* ordered Sc0.5Ga0.25Al0.25N in P4mm: PBEsol density 4.959 g/cc, average distance from each atom to its closest neighbor 2.042 Å
* KGe3P3 in Pmc21: LDA density 3.460 g/cc, average distance from each atom to its closest neighbor 2.452 Å, lattice parameter a 3.612 Å, cell parameter along the b axis 8.931 Å, c 10.41 Å, average distance from the K site to its 6 nearest neighbors 3.253 Å
* ordered EuTe0.5Se0.5 in R-3m: PBE density 6.756 g/cc, average distance from each atom to its closest neighbor 3.119 Å, lattice parameter a 4.453 Å, c 21.92 Å, average distance from the Te site to its 6 nearest neighbors 3.228 Å
* CGeSi4 in P3m1: r2SCAN density 3.167 g/cc, average distance from each atom to its closest neighbor 2.174 Å, lattice parameter a 3.628 Å, c 9.064 Å, average distance from the C site to its 4 nearest neighbors 2.127 Å
* NaGaSeTe in P-6m2: r2SCAN+D3(BJ) density 3.995 g/cc, average distance from each atom to its closest neighbor 2.635 Å, lattice parameter a 4.113 Å, c 16.98 Å, average distance from the Na site to its 4 nearest neighbors 2.952 Å
* Pb2HfSnO6 in I4mm: PBEsol density 9.646 g/cc, average distance from each atom to its closest neighbor 2.137 Å, lattice parameter a 5.799 Å, c 8.268 Å, average distance from the Hf site to its 6 nearest neighbors 2.073 Å
* barium disilicide in P6/mmm: PBE density 4.182 g/cc, average distance from each atom to its closest neighbor 2.777 Å, lattice parameter a 4.184 Å, c 5.068 Å, minimum nearest-neighbour distance for Ba 3.501 Å; vs experiment: a = 4.39, c = 4.83 Å (diffraction); BaSi2 (orthorhombic BaSi2 type, Pnma): density 3.54 g/cm³
* CdZnTe2 in P3m1: PBE density 5.475 g/cc, average distance from each atom to its closest neighbor 2.729 Å, lattice parameter a 4.509 Å, c 7.458 Å, average distance from the Te site to its 4 nearest neighbors 2.775 Å